Simulation summary

Task: estimate the PBE+U result for KPtFeF5 (potassium platinum iron fluoride) (Imma).
Answer: magnetic moment 0.00 Bohr magnetons per atom

Q: What does r2SCAN give for LiCuNiF4 (lithium copper nickel fluoride) (Imma)?
A: The magnetic moment is 0.29 Bohr magnetons per atom.

Q: What does PBEsol give for W3Mn3B4 (tungsten manganese boride) (Amm2) (+3% [001] uniaxial strain)?
A: The magnetic moment is 0.50 Bohr magnetons per atom.

Task: estimate the rev-vdW-DF2 result for CuSe2O5 (C2/c) (under biaxial strain of +1.5% in the (010) plane, other dimensions fixed) (remark: not the ground state).
Answer: magnetic moment 0.12 Bohr magnetons per atom

Q: What does r2SCAN+rVV10 give for MgCuO2 (magnesium copper oxide) (P3m1)?
A: The magnetic moment is 0.24 Bohr magnetons per atom.

Q: What does PBE give for MnRhNiSn intermetallic (F-43m)?
A: The magnetic moment is 1.07 Bohr magnetons per atom.
Experiment gives MnRhNiSn (L2_1 Heusler, Fm-3m) a saturation moment per atom of 1.01 μB.

Task: estimate the LAK result for SbFeO3 (R3m).
Answer: magnetic moment 1.00 Bohr magnetons per atom

Task: estimate the PBEsol result for CoFe3 intermetallic (P4/mmm) (+1.5% (001) biaxial strain).
Answer: magnetic moment 2.29 Bohr magnetons per atom
When unstrained Fe0.75Co0.25 (alloy, Im-3m) is measured, the saturation moment per atom is 2.45 μB (magnetization).

Task: estimate the PBE result for ZnFeNiO4 (zinc iron nickel oxide) (Imma) (+0.5% (100) biaxial strain).
Answer: magnetic moment 0.00 Bohr magnetons per atom

Task: estimate the PBE result for CuCrO2 (C2/m) (on the lattice of PdCrO2).
Answer: magnetic moment 0.00 Bohr magnetons per atom

Q: What does PBE give for LuCoNiO4 (R3m)?
A: The magnetic moment is 0.54 Bohr magnetons per atom.

Task: estimate the revPBE result for Ba2Mn3As2O2 (I-4m2) (-2% [110] uniaxial strain).
Answer: magnetic moment 0.47 Bohr magnetons per atom